First-principles data

BeCdZn6S8 [P-42m] by PBE => εs 9
Nb4CAs3 [P3m1] by r2SCAN => enthalpy of formation -0.5 eV atom⁻¹
SiC (carborundum) [P6_3/mmc] by r2SCAN (remark: doubtful: it includes the strain energy of another functional's geometry) => enthalpy of formation 0.5 eV atom⁻¹; vs experiment: SiC (phase not stated): formation enthalpy -15 kcal/mol (298 K)
TiNbCo6 [P4/mmm], (001) plane strained biaxially by -1.5% by r2SCAN => cell parameter a 3.521 Å, unit cell dimension c 7.238 Å, crystallographic density Dx 9.150 g/cc, nearest-neighbor distance averaged over all atoms 2.489 Å, d_min(Nb–first shell) 2.489 Å, distance from Nb to its farthest first-shell neighbor 2.543 Å
WMoSSe3 [P3m1], (0001) plane strained biaxially by +1.5% by HSE06@PBE => calculated minimum vertical band gap 1.620 eV
Hf6TaNbC8 [C2/m], (001) plane strained biaxially by -1.5% by SevenNet-0 (machine-learned potential) => volume per atom 12 Å^3/atom
ZrTiO4 (zirconium titanate) [I-4m2] by rigid-ion Morse (force field) (remark: without LO-TO splitting) => highest-frequency Γ mode without LO–TO splitting 939 cm^-1; vs experiment: ZrTiO4 (zirconium titanate, Zr/Ti disordered, Pbcn): highest zone-centre phonon 790 cm⁻¹ (powder, Raman spectroscopy)
AgFeMnO4 [Imma] by PBEsol (remark: not the ground state) => magnetic moment per atom 1.0 Bohr magnetons per atom
ZrMoS4 [P-6m2], (0001) plane strained biaxially by -0.8% by LDA (remark: doubtful) => D(E) averaged from about 0.2 eV below to about 0.2 eV above EF 0.180 states/eV per atom
FeRhGe [P-62m], +4.5% shear strain between [11-20] and [1-100] by PBEsol => magnetic moment per atom 0.9 Bohr magnetons per atom
Mo (molybdenum) by PBEsol => D(E) averaged from about 0.2 eV below to about 0.2 eV above EF 0.621 states/eV per atom, average Fermi velocity 8.055 10⁵ m/s, arithmetic mean of the Voigt and Reuss shear moduli 129.3 GPa, isotropic Young's modulus in the Voigt–Reuss–Hill (VRH) scheme 336.5 GPa, stiffness matrix element C11 501.1 GPa, stiffness matrix element C12 172.7 GPa; vs experiment: shear modulus 123 GPa (isotropic-solid value), Young's modulus 324 GPa (wire), C11 460 GPa (bcc, single crystal, 298 K), C12 176 GPa (bcc, single crystal, 298 K)
θ-CuGa2 [P4/mmm], (001) plane strained biaxially by +1.5% by PET-OMat-S (machine-learned potential) => volume per atom 16 Å^3/atom; vs experiment: unstrained CuGa2 (P4/mmm): volume 15.59 Å³/atom (diffraction)
PdNb2S3Se3 [Cm], +0.8% uniaxial strain along [010] by PBE+D3(BJ) => cell parameter a 11.97 Å, unit-cell parameter b 3.305 Å, unit cell dimension c 10.05 Å, crystallographic density Dx 5.789 g/cc, nearest-neighbor distance averaged over all atoms 2.460 Å, d_min(Se–first shell) 2.451 Å
Ga2B2N3P [Pmm2] by PBE+D3(BJ) => volume per atom 11 Å^3/atom
AgSnF6 [P-1] by PBE => cell parameter a 5.392 Å, unit-cell parameter b 5.574 Å, unit cell dimension c 5.761 Å, crystallographic density Dx 4.307 g/cc, nearest-neighbor distance averaged over all atoms 2.012 Å; vs experiment: a = 5.204, b = 5.253, c = 5.632 Å (powder, on the paper's own axes)
Si8C3Ge5 [Cm], (001) plane strained biaxially by -1.2% by GFN1-xTB (tight binding) => D(E) averaged from about 0.4 eV below to about 0.4 eV above EF 0.202 states/eV per atom, strain energy Es 3.308 meV/atom, average in-plane normal stress (+ tensile, − compressive) -2.407 GPa
Sn2CGe [P3m1] by PBEsol => enthalpy of formation 0.5 eV atom⁻¹
TaWCo6 [P-6m2], spins ferromagnetic by PBE => enthalpy of formation -0.2 eV atom⁻¹
BiSb3Se4Te2, ultrathin sheet, in-plane strain: +1.6%, biaxial by HSE06@PBE => electron affinity (EA) 4.8 eV
Co2SiGe [P4/mmm], +2% [110] uniaxial strain by LDA (VWN) => D(E) averaged from about 0.2 eV below to about 0.2 eV above EF 0.885 states/eV per atom, average Fermi velocity 2.946 10⁵ m/s, spin polarization near the Fermi level -40.57 %, max. atomic spin moment ms 0.466 μB
SnSi2O6 [C222], fixed TiSi2O6 cell by LDA => calculated band gap 3.1 eV
Zn2SSe [P3m1] by PET-OMat-S (machine-learned potential) => volume per atom 22 Å^3/atom
Ga2AlP3 [P3m1] by HSE06@PBE => calculated minimum vertical band gap 2.232 eV
RbVF6 [P4_2/mcm] by PBE+U => cell parameter a 5.362 Å, unit cell dimension c 10.23 Å